Computed values

Crystal	Symmetry	System	Functional	Result	observed
Si$_{2}$CGe	Pm, monoclinic	P = 1.5 GPa	PBEsol	longest distance from Si to its first shell of neighbours 2.373 Å; change in volume -1.194 %	-
t-Te	-	(0001) biaxial strain, ε = +0.8%	r²SCAN+D3(BJ)	volume 34.6 Å³/atom	unstrained Te (P3121): volume = 33.99 Å³/atom (diffraction)